Calculated properties

TiAgAl5 (P4/mmm) by SevenNet-0 (machine-learned potential) => c44 22.92 GPa, Poisson's ratio (Hill) 0.399, v_L (polycrystal) 5.412 km/s, transverse sound velocity v_t of the polycrystalline aggregate 2.220 km/s, Debye temperature from elastic constants 291.4 K
Zr2NiAu (P4mm) by SevenNet-0 (machine-learned potential) => c44 8.90 GPa, Poisson's ratio (Hill) 0.441, v_L (polycrystal) 4.128 km/s, transverse sound velocity v_t of the polycrystalline aggregate 1.345 km/s, Debye temperature from elastic constants 172.3 K
CaGa2O4 (Fd-3m) by BEEF-vdW => c44 73.78 GPa, Poisson's ratio (Hill) 0.375
RbRhTe2 (R3m) by PET-MAD-S 1.6+D3(BJ) (machine-learned potential) => c44 26.51 GPa, Poisson's ratio (Hill) 0.274, v_L (polycrystal) 3.554 km/s, transverse sound velocity v_t of the polycrystalline aggregate 1.983 km/s, Debye temperature from elastic constants 215.0 K
Hf-Pt-Ga compound HfPt6Ga (P4/mmm) by PET-OMat-S (machine-learned potential) => c44 100.8 GPa, Poisson's ratio (Hill) 0.343, v_L (polycrystal) 4.048 km/s, transverse sound velocity v_t of the polycrystalline aggregate 1.979 km/s, Debye temperature from elastic constants 263.2 K
Pt-Pd-Cu-Sn compound PtPdCuSn (I-4m2) by MACE-MPA-0 (machine-learned potential) => c44 54.13 GPa, Poisson's ratio (Hill) 0.376, v_L (polycrystal) 3.921 km/s, transverse sound velocity v_t of the polycrystalline aggregate 1.747 km/s, Debye temperature from elastic constants 234.1 K
Sc-Hf-Pt-Zn compound ScHfPtZn (P4mm) by PET-OMAD-S (machine-learned potential) => c44 60.87 GPa, Poisson's ratio (Hill) 0.329, v_L (polycrystal) 3.848 km/s, transverse sound velocity v_t of the polycrystalline aggregate 1.945 km/s, Debye temperature from elastic constants 249.2 K
TiSi4C5 (I-4) by PET-MAD-S 1.6 (machine-learned potential) => c44 173.3 GPa, Poisson's ratio (Hill) 0.234, v_L (polycrystal) 10.61 km/s, transverse sound velocity v_t of the polycrystalline aggregate 6.250 km/s, Debye temperature from elastic constants 931.7 K
Mg-Y-Au-Ga compound MgYAu2Ga2 (P-3m1) by PET-OMat-S (machine-learned potential) => c44 25.61 GPa, Poisson's ratio (Hill) 0.334, v_L (polycrystal) 3.647 km/s, transverse sound velocity v_t of the polycrystalline aggregate 1.820 km/s, Debye temperature from elastic constants 225.2 K
Ir-Pt-Sn compound IrPtSn4 (P4/mmm) by DFT-LDA => c44 40.78 GPa, Poisson's ratio (Hill) 0.364, v_L (polycrystal) 4.065 km/s, transverse sound velocity v_t of the polycrystalline aggregate 1.878 km/s, Debye temperature from elastic constants 226.3 K
sodium manganese tin chloride (Na2MnSnCl6) (R3) by PET-OMat-S (machine-learned potential) => c44 11.41 GPa, Poisson's ratio (Hill) 0.339, v_L (polycrystal) 3.840 km/s, transverse sound velocity v_t of the polycrystalline aggregate 1.897 km/s, Debye temperature from elastic constants 213.5 K
Sc2PbHfO6 (R3) by SevenNet-0 (machine-learned potential) => c44 50.10 GPa, Poisson's ratio (Hill) 0.321, v_L (polycrystal) 5.444 km/s, transverse sound velocity v_t of the polycrystalline aggregate 2.794 km/s, Debye temperature from elastic constants 392.8 K
Al2CuAsS2 (I-4m2) by PET-OMAD-S (machine-learned potential) => c44 43.47 GPa, Poisson's ratio (Hill) 0.323, v_L (polycrystal) 5.846 km/s, transverse sound velocity v_t of the polycrystalline aggregate 2.993 km/s, Debye temperature from elastic constants 370.6 K
NbV2Rh3 (P4/mmm) by MACE-MPA-0 (machine-learned potential) => c44 95.86 GPa, Poisson's ratio (Hill) 0.319, v_L (polycrystal) 5.985 km/s, transverse sound velocity v_t of the polycrystalline aggregate 3.084 km/s, Debye temperature from elastic constants 421.8 K
strontium palladium lithium nitride (Sr2PdLiN) (P4/mmm) by PET-MAD-S 1.6 (machine-learned potential) => c44 24.08 GPa, Poisson's ratio (Hill) 0.228, v_L (polycrystal) 4.431 km/s, transverse sound velocity v_t of the polycrystalline aggregate 2.630 km/s, Debye temperature from elastic constants 312.2 K
Sr-La-Ag-Sn compound SrLaAg2Sn2 (P-3m1) by SevenNet-0 (machine-learned potential) => c44 15.70 GPa, Poisson's ratio (Hill) 0.326, v_L (polycrystal) 3.272 km/s, transverse sound velocity v_t of the polycrystalline aggregate 1.663 km/s, Debye temperature from elastic constants 182.5 K
Al3NiPtZnZr3 (P-6) by MACE-MPA-0 (machine-learned potential) => c44 77.19 GPa, Poisson's ratio (Hill) 0.318, v_L (polycrystal) 5.185 km/s, transverse sound velocity v_t of the polycrystalline aggregate 2.677 km/s, Debye temperature from elastic constants 346.0 K
SiO2 (silica) (I4_1/amd) by PET-OMAD-S (machine-learned potential) => c44 160.3 GPa, Poisson's ratio (Hill) 0.224, v_L (polycrystal) 10.66 km/s, transverse sound velocity v_t of the polycrystalline aggregate 6.360 km/s, Debye temperature from elastic constants 1022 K [experiment: SiO2 (P3121): transverse speed of sound 4.09 km/s (295 K, Voigt-Reuss-Hill average of measured elastic constants); SiO2 (amorphous): longitudinal speed of sound 5968 m/s, or 5.968 km/s (293 K); SiO2 (amorphous, vitreous): Poisson's ratio 0.17 (298 K); SiO2 (quartz): Debye temperature 567 K (298 K, from elastic constants, from room-temperature elastic data)]
chromium silver selenide (CrAg3Se4) (P-43m) by DFT (PBEsol) => c44 5.08 GPa, maximum local spin moment 1.491 Bohr magnetons, Poisson's ratio (Hill) 0.363, v_L (polycrystal) 2.575 km/s, transverse sound velocity v_t of the polycrystalline aggregate 1.194 km/s, Debye temperature from elastic constants 131.8 K
cesium sodium lithium selenide (CsNaLi2Se2) (P4mm) by PET-MAD-S 1.6 (machine-learned potential) => c44 7.13 GPa, Poisson's ratio (Hill) 0.275, v_L (polycrystal) 3.214 km/s, transverse sound velocity v_t of the polycrystalline aggregate 1.791 km/s, Debye temperature from elastic constants 199.0 K
nickel zinc arsenide (NiZnAs) (F-43m) by DFT (PBEsol) => c44 35.20 GPa, Drude plasma energy ħω_p averaged over directions 6.323 eV, mean ρ_0 × λ over crystal directions 9.602 10⁻¹⁶ Ω m², Poisson's ratio (Hill) 0.384, v_L (polycrystal) 4.744 km/s, transverse sound velocity v_t of the polycrystalline aggregate 2.056 km/s
Mg-Ti-Rh-Ga compound MgTiRhGa (F-43m) by DFT-LDA => c44 108.6 GPa, Poisson's ratio (Hill) 0.338
In4BP2Sb3 (R3m) by DFT (PBEsol) => c44 21.99 GPa, Poisson's ratio (Hill) 0.303, Vickers hardness (empirical model) 3.722 GPa, v_L (polycrystal) 4.001 km/s, transverse sound velocity v_t of the polycrystalline aggregate 2.128 km/s, Debye temperature from elastic constants 234.9 K
tin lead silicide (Sn6PbSi3) (R3m) by PET-OMAD-S (machine-learned potential) => c44 14.27 GPa, Poisson's ratio (Hill) 0.333, v_L (polycrystal) 3.521 km/s, transverse sound velocity v_t of the polycrystalline aggregate 1.763 km/s, Debye temperature from elastic constants 188.6 K
chalcopyrite magnesium silicon phosphide by r2SCAN meta-GGA => c44 57.46 GPa, Poisson's ratio (Hill) 0.293, v_L (polycrystal) 7.580 km/s, transverse sound velocity v_t of the polycrystalline aggregate 4.101 km/s, Debye temperature from elastic constants 495.7 K
CdAu2SiTe4 (I-42m) by DFT (PBEsol) => c44 23.56 GPa, ω_max(Γ) of the simulation cell 326.8 cm^-1, Poisson's ratio (Hill) 0.364, v_L (polycrystal) 3.258 km/s, transverse sound velocity v_t of the polycrystalline aggregate 1.504 km/s, Debye temperature from elastic constants 162.1 K
Mg3HgS4 (P-43m) by r2SCAN meta-GGA => c44 29.09 GPa, Poisson's ratio (Hill) 0.353, v_L (polycrystal) 4.917 km/s, transverse sound velocity v_t of the polycrystalline aggregate 2.341 km/s, Debye temperature from elastic constants 274.2 K
Ca2Mg3Au (R-3m) by SevenNet-l3i5 (machine-learned potential) => c44 13.64 GPa, Poisson's ratio (Hill) 0.338, v_L (polycrystal) 3.780 km/s, transverse sound velocity v_t of the polycrystalline aggregate 1.868 km/s, Debye temperature from elastic constants 212.4 K
GaAl2PAs2 (I-4m2) by GFN1-xTB (tight binding) => c44 41.95 GPa, Poisson's ratio (Hill) 0.286, Vickers hardness (empirical model) 4.888 GPa, v_L (polycrystal) 5.332 km/s, transverse sound velocity v_t of the polycrystalline aggregate 2.919 km/s, Debye temperature from elastic constants 344.9 K
RhBaPO6 (P312) by SevenNet-0+D3(BJ) (machine-learned potential) => c44 38.91 GPa, Poisson's ratio (Hill) 0.346, v_L (polycrystal) 5.480 km/s, transverse sound velocity v_t of the polycrystalline aggregate 2.656 km/s, Debye temperature from elastic constants 372.5 K
Y-Zr-In compound YZrIn (P6_3/mmc) by PET-OMat-S (machine-learned potential) => c44 32.60 GPa, Poisson's ratio (Hill) 0.309, v_L (polycrystal) 4.071 km/s, transverse sound velocity v_t of the polycrystalline aggregate 2.141 km/s, Debye temperature from elastic constants 242.4 K
calcium niobium oxide (Ca2NbO3) (C2/m) by MACE-MPA-0 (machine-learned potential) => c44 91.04 GPa, ω_max(Γ) of the simulation cell 479.5 cm^-1, Poisson's ratio (Hill) 0.281, v_L (polycrystal) 7.346 km/s, transverse sound velocity v_t of the polycrystalline aggregate 4.057 km/s, Debye temperature from elastic constants 576.6 K